Computed values

| crystal | symmetry | system | theory | remark | result | measured |
|---|---|---|---|---|---|---|
| antiperovskite La3InN | Pm-3m | -3% biaxial strain in the (001) plane, other dimensions held | r²SCAN | without LO-TO splitting | top optical phonon 346 cm-1 | - |
| tetragonal BaCdSb$_{2}$ | I4/mmm, No. 139 | with the lattice vectors of BaMnSb$_{2}$ | SCAN | - | calculated band gap 0.00 eV | - |
| cubic VCoSi | F$\bar{4}$3m, No. 216 | (001) plane strained biaxially by -1% | WC | doubtful | mean electron mass 0.29 m_e | - |
| AlPN2 | R3m | - | GGA-PBEsol | - | density 3.461 g/cm³; mean distance to the nearest neighbour 1.824 Å; lattice constant a 3.269 Å; lattice constant c 13.38 Å; mean distance from the P site to its first shell of neighbours 1.741 Å | - |
| Ga4Al4P3As5 | Pm | -1.6% uniaxial strain along [010] | HSE06@PBE | - | calculated smallest direct gap 1.881 eV | - |
| cubic Si$_{7}$C | P$\bar{4}$3m, No. 215 | - | PET-MAD-S 1.6 (machine-learned potential) | - | volume 17.2 Å³/atom | - |
| Ag2ZnSnS4 | Pmn21 | - | r²SCAN | - | volume 23.0 Å³/atom | - |
| rhombohedral BaMn$_{4}$O$_{8}$ | R$\bar{3}$m, No. 166 | with the lattice vectors of CaMn$_{4}$O$_{8}$ | GGA-PBEsol | - | mean distance to the nearest neighbour 1.925 Å; mean distance from the Ba site to its 6 nearest neighbours 2.438 Å | - |
| Al6As2PSb3 | P31m | - | r²SCAN | - | volume 25.6 Å³/atom | - |
| chalcopyrite CuGaSe$_{2}$ | - | - | r2SCAN+D4 | - | volume 21.5 Å³/atom | volume = 21.76 Å³/atom (293 K, diffraction) |
| monoclinic MnZnS$_{2}$ | Cm, No. 8 | (010) plane strained biaxially by +2% | r²SCAN | - | net moment 0.00 μB/atom | - |
| tetragonal Sc$_{2}$InAl$_{2}$N$_{5}$ | I4/mmm, No. 139 | -2% uniaxial strain parallel to [001] | MACE-MPA-0+D3(BJ) (machine-learned potential) | - | volume 10.5 Å³/atom | - |
| hexagonal AlN | P6$_{3}$/mmc, No. 194 | +1.5% uniaxial strain parallel to [11$\bar{2}$0] | GGA-PBE | - | hole mass (harmonic mean over directions) 0.655 m_e; energy relative to the unstrained cell 2.956 meV/atom; uniaxial stress, positive in tension 7.348 GPa | - |
| tetragonal LaOCl | P4/nmm, No. 129 | - | revTPSS | - | calculated smallest direct gap 4.217 eV | - |
| gray As | R-3m | +2.4% uniaxial strain along [1-100] | PBE+D4 | - | energy relative to the unstrained cell 4.286 meV/atom; uniaxial stress, positive in tension 2.596 GPa | - |
| BiAsO4 | I41/a | +1% biaxial strain in the (001) plane | GGA-PBE | - | mean electron mass 0.57 m_e | - |